Computed values

ilmenite-type magnesium titanium trioxide by optB86b-vdW -> bulk modulus 169 GPa; vs expt.: bulk modulus 161 GPa (single crystal, high-pressure single-crystal X-ray diffraction)
chalcopyrite zinc silicon diphosphide by r2SCAN+D4 -> bulk modulus 96 GPa; vs expt.: bulk modulus 97.5 GPa (powder)
metallic silver (Ag) [Fm-3m], geometry optimized with r2SCAN by RPA -> bulk modulus 111 GPa; vs expt.: bulk modulus 100 GPa (approximate value)
brucite Mg(OH)2 [P-3m1] by vdW-DF2, Reuss's bound, as under hydrostatic pressure -> bulk modulus 35 GPa; vs expt.: bulk modulus 39.6 GPa (brucite)
gray antimony (Sb) by r2SCAN, Reuss's bound, as under hydrostatic pressure -> bulk modulus 29 GPa; vs expt.: bulk modulus 42 GPa (trigonal)
niobium tin carbide MAX phase by revPBE+D3 -> bulk modulus 185 GPa; vs expt.: bulk modulus 180 GPa (MAX phase)
calcium boride (CaB6) [Pm-3m] by BEEF-vdW -> bulk modulus 148 GPa; vs expt.: bulk modulus 170 GPa (powder, synchrotron XRD in a diamond anvil cell at room temperature)
chalcopyrite AgGaSe2 [I-42d] by vdW-DF3-opt2 -> bulk modulus 55 GPa; vs expt.: bulk modulus 54.8 GPa (chalcopyrite)